{"compound": "c-trizirconium tetranitride", "space_group": "I-43d, cubic", "experiment": "volume 10.94 Å³/atom (diffraction)", "method": "DFT (PBE)", "average volume per atom [Å^3/atom]": 11}
{"compound": "dipalladium silicide (Pd2Si)", "space_group": "P63/mmc, hexagonal", "system": "at 6 GPa", "experiment": "Pd2Si (P-62m) at ambient pressure: volume 13.94 Å³/atom (diffraction)", "method": "r2SCAN meta-GGA", "average volume per atom [Å^3/atom]": 14}
{"compound": "NaCl-type tin antimonide", "system": "under uniaxial strain of -0.5% in the [001] direction", "experiment": "unstrained SnSb (Fm-3m): volume 28.79 Å³/atom (diffraction)", "method": "SCAN", "average volume per atom [Å^3/atom]": 29}
{"compound": "rock-salt GaP", "space_group": "Fm-3m", "experiment": "GaP (F-43m): volume 20.24 Å³/atom (diffraction)", "method": "PET-OMAD-S (machine-learned potential)", "average volume per atom [Å^3/atom]": 16}
{"compound": "Li3NbS4", "space_group": "P-43m", "method": "PET-OMat-S (machine-learned potential)", "average volume per atom [Å^3/atom]": 28}
{"compound": "Zr3PbO4F6", "space_group": "Fm-3m, cubic", "method": "CHGNet 0.3.0 (machine-learned potential)", "average volume per atom [Å^3/atom]": 12}
{"compound": "Ge4STe3", "space_group": "Pm, monoclinic", "method": "rev-vdW-DF2", "average volume per atom [Å^3/atom]": 26}
{"compound": "Mo10Ge3Si3", "space_group": "Fmm2, orthorhombic", "system": "under uniaxial strain of -3.6% in the [100] direction", "method": "DFT (PBE)", "average volume per atom [Å^3/atom]": 15}
{"compound": "CrTi4N3", "space_group": "P63/mmc, hexagonal", "method": "PET-OMat-S (machine-learned potential)", "average volume per atom [Å^3/atom]": 11}
{"compound": "ZnFe6Si", "space_group": "P2/m, monoclinic", "system": "under uniaxial strain of -0.8% in the [100] direction", "method": "DFT (PBE)", "average volume per atom [Å^3/atom]": 12}
{"compound": "Si5C3Ge2", "space_group": "R3m, rhombohedral", "system": "+1% (0001) biaxial strain", "method": "DFT (PBE)", "average volume per atom [Å^3/atom]": 14}
{"compound": "Sn3GeSi2N8", "space_group": "Pm, monoclinic", "system": "at 4 GPa", "method": "DFT-LDA", "average volume per atom [Å^3/atom]": 13}
{"compound": "VTaCN", "space_group": "P31m, trigonal", "system": "under uniaxial strain of +0.75% in the [11-20] direction", "method": "PET-OMat-S (machine-learned potential)", "average volume per atom [Å^3/atom]": 10}
{"compound": "SnGe", "space_group": "F-43m", "system": "-1.5% biaxial strain in the (001) plane", "method": "RPBE", "average volume per atom [Å^3/atom]": 31}
{"compound": "RbAuSe", "space_group": "Cmcm", "system": "+1.6% biaxial strain in the (100) plane", "experiment": "unstrained RbAuSe (Cmcm): volume 31.76 Å³/atom (diffraction)", "method": "PET-OMat-S (machine-learned potential)", "remark": "doubtful: it relaxed to a cell whose proportions differ from the given one's by over 8%", "average volume per atom [Å^3/atom]": 37}
{"compound": "trititanium pentaoxide (Ti3O5)", "space_group": "C2/m, monoclinic", "experiment": "volume 10.93 Å³/atom (diffraction)", "method": "DFT (PBEsol)", "average volume per atom [Å^3/atom]": 11}
{"compound": "SnTiBa2O6", "space_group": "P4/mmm, tetragonal", "system": "-1% (110) biaxial strain", "method": "PET-MAD-S 1.6 (machine-learned potential)", "average volume per atom [Å^3/atom]": 13}
{"compound": "NbTi3C4", "space_group": "P-43m, cubic", "system": "under uniaxial strain of -2% in the [110] direction", "method": "SevenNet-l3i5 (machine-learned potential)", "average volume per atom [Å^3/atom]": 13}
{"compound": "PbLiN", "space_group": "P42/mmc, tetragonal", "method": "DFT (PBEsol)", "average volume per atom [Å^3/atom]": 17}
{"compound": "W3MoSi8", "space_group": "C2/m", "system": "at 10 GPa", "method": "PET-OMat-S (machine-learned potential)", "average volume per atom [Å^3/atom]": 13}
{"compound": "Re4S2SeTe5", "space_group": "Pm, monoclinic", "method": "rev-vdW-DF2", "average volume per atom [Å^3/atom]": 22}
{"compound": "CoFeMn2V2Ti2", "space_group": "P4mm, tetragonal", "system": "under uniaxial strain of +2% in the [001] direction", "method": "DFT (PBEsol)", "average volume per atom [Å^3/atom]": 12}
{"compound": "Ba2LaNbO6", "space_group": "Fm-3m", "experiment": "Ba2LaNbO6 (C2/m): volume 15.61 Å³/atom (300 K, diffraction)", "method": "BLYP", "average volume per atom [Å^3/atom]": 17}
{"compound": "SnHfPb2O6", "space_group": "P4/mmm, tetragonal", "system": "at 2.5 GPa", "method": "DFT (PBE)", "average volume per atom [Å^3/atom]": 14}
{"compound": "B20 manganese silicide", "system": "-0.8% (001) biaxial strain", "experiment": "unstrained MnSi (P213): volume 11.84 Å³/atom (diffraction)", "method": "DFT (PBEsol)", "average volume per atom [Å^3/atom]": 11}
{"compound": "W2IrAg", "space_group": "Pmm2", "system": "at 3 GPa", "method": "MACE-MPA-0 (machine-learned potential)", "average volume per atom [Å^3/atom]": 15}
{"compound": "TaGe", "space_group": "F-43m, cubic", "method": "rev-vdW-DF2", "average volume per atom [Å^3/atom]": 25}
{"compound": "Nb2TiZrN4", "space_group": "R3m, rhombohedral", "system": "+1% (0001) biaxial strain", "method": "PET-OMat-S (machine-learned potential)", "average volume per atom [Å^3/atom]": 11}
{"compound": "NiCoWMn", "space_group": "Fmmm, orthorhombic", "method": "PET-OMAD-S (machine-learned potential)", "average volume per atom [Å^3/atom]": 11}
{"compound": "Zn5CdS5Se", "space_group": "P3m1, trigonal", "system": "+0.8% (10-10) biaxial strain", "method": "PET-OMat-S (machine-learned potential)", "average volume per atom [Å^3/atom]": 22}
{"compound": "InYCa2Te5", "space_group": "P21, monoclinic", "method": "DFT (PBE)", "average volume per atom [Å^3/atom]": 33}
{"compound": "SnZrPb2O6", "space_group": "R3m, rhombohedral", "method": "SevenNet-l3i5 (machine-learned potential)", "average volume per atom [Å^3/atom]": 15}